Task: estimate the rev-vdW-DF2 result for Sc2Se2Te (R-3m, #166) (remark: doubtful: it includes the strain energy of another functional's geometry).
Answer: formation energy per atom -1.50 eV atom⁻¹

Q: What does HSE06@PBE give for the (11-20) surface of CaPbS2 (R-3m) (4.1 Å film)?
A: The ionisation energy is 5.50 eV.

Q: What does WC give for a (010) slab of NbTiSi2 (Cmmm, #65) (6.7 Å film)?
A: The workfunction is 3.63 eV.

Task: estimate the DFT (PBEsol) result for the (11-20) surface of Al2O3 (R3m) (6.0 Å film).
Answer: surface energy 1.20 J m⁻²
When Al2O3 (phase not stated) is measured, the mean surface energy is 0.905 J/m² (polycrystal).

Q: What does DFT (r2SCAN) give for N_O (site 2 of 2) in GaIn3O6 (R3, #146) (1 in 24) (remark: doubtful: it includes the strain energy of another functional's geometry)?
A: The energy of substitution is 4.98 eV.

Q: What does DFT (PBEsol) give for TiZrSi4 (F222, #22)?
A: The DOS near E_F (about ±0.2 eV) is 0.351 states/eV per atom.

Task: estimate the MACE-MPA-0 (machine-learned potential) result for a (11-20) slab of TiVCN (R3m, #160) (7.4 Å film).
Answer: surface energy 2.45 J m⁻²

Q: What does revPBE+D3(BJ) give for a (001) slab of Ge (8.5 Å film, hydrogen-capped)?
A: The electron affinity is 3.33 eV.

Task: estimate the DFT (PBE) result for a (110) slab of Ru2NbTa (P4/mmm, #123) (6.5 Å film).
Answer: workfunction 4.55 eV

Q: What does revPBE give for Si_Al in AlCu2Ag2 (R3m, #160) (25% Si)?
A: The DOS near E_F (about ±0.4 eV) is 0.286 states/eV per atom.

Q: What does DFT (PBEsol) give for the (100) surface of ZrCuSiAs (P4/nmm) (5.5 Å film)?
A: The surface energy is 1.92 J m⁻².

Q: What does BLYP give for a (110) slab of 3C-AlN (12.4 Å film)?
A: The electron affinity is 2.38 eV.
When AlN (P63mc) is measured, the electron affinity is 1.9 eV.

Q: What does HSE06@PBE give for a (010) slab of NbBiO4 (P2/c, #13) (11.5 Å film)?
A: The calculated smallest direct gap is 4.124 eV.
In experiments on bulk NbBiO4 (P-1), the band gap is 3.36 eV (powder, diffuse reflectance).

Q: What does SevenNet-0+D3(BJ) (machine-learned potential) give for a sheet of YLaGeI2 (R3m, #160) (2 layers)?
A: The cleaving energy is 0.19 J m⁻².

Task: estimate the DFT (PBE) result for a (10-10) film of ZnO (about 11 Å thick, with Mn for the outermost Zn).
Answer: DOS near E_F (about ±0.2 eV) 0.063 states/eV per atom, DOS spin polarization near E_F 64.49 % and largest local spin magnetic moment μ_spin 4.265 μ_B

Q: What does MACE-MPA-0 (machine-learned potential) give for PbCdTe2 (R-3m)?
A: The volume is 31.9 Å3/atom.

Task: estimate the DFT (PBEsol) result for Cr_Pt in PtCs2H6 (Fm-3m, #225) (1 in 4).
Answer: energy of substitution 4.67 eV

Q: What does DFT (PBEsol) give for a (010) slab of AlAsN2O (Cc, #9) (8.7 Å film)?
A: The mean distance to the closest neighbouring atom is 1.728 Å, the extent of the slab's atomic coordinates along the surface normal is 7.359 Å and the min. internuclear distance is 1.662 Å.

Q: What does DFT (PBE) give for Se_As in boron subarsenide (B6As) (1 in 4) (remark: doubtful)?
A: The net μ_spin per cell is 0.220 μ_B and the largest local spin magnetic moment μ_spin is 0.066 μ_B.

Task: estimate the DFT (PBEsol) result for V_Re^0 in ReMoS2Te2 (Imm2, #44) (24-atom cell).
Answer: DOS near E_F (about ±0.4 eV) 0.404 states/eV per atom

Task: estimate the DFT (r2SCAN) result for Se_S^0 (site 2 of 2) in Cd2SSe (P3m1, #156) (32-atom cell).
Answer: mean radial shift ⟨Δr⟩ of the defect's first neighbours (negative if inward) 0.077 Å and greatest distance moved by any host atom 0.090 Å

Q: What does DFT (PBEsol) give for a (010) slab of Zn3MgO4 (Amm2, #38) (11.7 Å film) (remark: doubtful: the cell's symmetry or starting geometry may have kept it from a lower structure)?
A: The mean distance to the closest neighbouring atom is 1.906 Å, the extent of the slab's atomic coordinates along the surface normal is 10.76 Å and the min. internuclear distance is 1.846 Å.

Task: estimate the r2SCAN+D4 result for Te_Bi in cubic BiLi3 (1 in 8) (remark: doubtful: the moment doesn't fit the electron count, so bands are partly filled on this k-mesh).
Answer: net μ_spin per cell 0.778 μ_B and largest local spin magnetic moment μ_spin 0.026 μ_B

Q: What does DFT (LDA) give for a sheet of alpha-SnO (P4/nmm, #129) (3 layers)?
A: The cleaving energy is 0.57 J m⁻².